Calculated properties

1. MgPt2Si [Cmcm]: r2SCAN cell volume per atom 15.4 A^3/atom
2. ZnNiSi2O6 [C2/c]: r2SCAN+U cell volume per atom 10.8 A^3/atom
3. V4W3Al [Im-3m]: r2SCAN cell volume per atom 14.3 A^3/atom
4. La3ScO6 [Ia-3]: r2SCAN cell volume per atom 16.6 A^3/atom
5. HfRh3B [Pm-3m]: PBEsol cell volume per atom 13.6 A^3/atom
6. Hf2SnB [P6_3/mmc]: r2SCAN cell volume per atom 18.6 A^3/atom
7. Ca7SnSb2O2 [I4mm], treated as non-magnetic: r2SCAN cell volume per atom 24.7 A^3/atom
8. ZrNbO4F [P222_1]: r2SCANh cell volume per atom 13.2 A^3/atom
9. Cu2TiTe3 [C2/m]: r2SCAN cell volume per atom 23.7 A^3/atom; vs experimental value: volume = 22.98 Å³/atom (diffraction)
10. SbTeSe4 [P2/m]: r2SCAN+D4 cell volume per atom 27.2 A^3/atom
11. Ag8Cd4TiSi3Te8Se8 [C2]: r2SCAN+rVV10 cell volume per atom 28.1 A^3/atom
12. TbCu4Ag [F-43m]: r2SCAN cell volume per atom 14.8 A^3/atom
13. Nb16Be24Si8Br [P1], treated as non-magnetic: r2SCAN cell volume per atom 12.4 A^3/atom
14. Na2SbBr5 [C2]: r2SCAN+rVV10 cell volume per atom 31.1 A^3/atom
15. CaAlF5 (calcium pentafluoroaluminate) [P2_1/c]: r2SCAN cell volume per atom 12.8 A^3/atom; vs experimental value: CaAlF5 (C2/c): volume = 13.09 Å³/atom (diffraction)
16. ErIrP [I4_1md]: r2SCAN cell volume per atom 18.2 A^3/atom
17. NaAlTe2 [I4/mcm]: r2SCAN+rVV10 cell volume per atom 28.7 A^3/atom
18. Sm2W3Si4 [P21/c]: r2SCAN cell volume per atom 17.1 A^3/atom
19. CaAl2SiN4 [I-42m]: HSE06 cell volume per atom 11.1 A^3/atom
20. Mg3In2Se6 [Cc]: r2SCAN cell volume per atom 28.1 A^3/atom
21. Y5ScN6 [C2/m]: r2SCAN cell volume per atom 14.1 A^3/atom
22. Y2Te5 [Cmcm]: PBEsol cell volume per atom 28.6 A^3/atom
23. ScInS3 [I4_1/amd]: r2SCAN cell volume per atom 23.4 A^3/atom
24. ordered In0.25Ga0.75N [Pmn2_1]: r2SCAN+rVV10 cell volume per atom 12.2 A^3/atom